MgZnO2 (space group P3m1), -1.6% uniaxial strain along [11-20] by PBE (remark: without LO-TO splitting) => highest optical phonon frequency at Γ 521 cm⁻¹
delafossite CuRhO2 (space group No. 166) by PBEsol (remark: without LO-TO splitting) => highest optical phonon frequency at Γ 688 cm⁻¹
3R-MoSe2 (space group R3m), -1% biaxial strain in the (0001) plane by LDA (remark: without LO-TO splitting) => highest optical phonon frequency at Γ 355 cm⁻¹ [experimental value: MoSe2 (bilayer, P63/mmc): highest zone-centre phonon 354 cm⁻¹ (few layers, 2 layers, 4 K, near-resonant Raman)]
CsCl-type LaAg by r2SCAN (remark: without LO-TO splitting) => highest optical phonon frequency at Γ 96 cm⁻¹
SbGaN2 (space group R3m) by PBE (remark: without LO-TO splitting) => highest optical phonon frequency at Γ 633 cm⁻¹
cubic Li2InPb (space group No. 225) by revPBE (remark: without LO-TO splitting) => highest optical phonon frequency at Γ 251 cm⁻¹
orthorhombic Ga6P5As (space group No. 21) by GFN1-xTB (tight binding) (remark: without LO-TO splitting) => highest optical phonon frequency at Γ 333 cm⁻¹
zinc-blende ZnS, 1.5 GPa by PBE (remark: without LO-TO splitting) => highest optical phonon frequency at Γ 271 cm⁻¹ [experimental value: ZnS (F-43m) at ambient pressure: highest zone-centre phonon 278 cm⁻¹ (at 16 K, by Raman scattering)]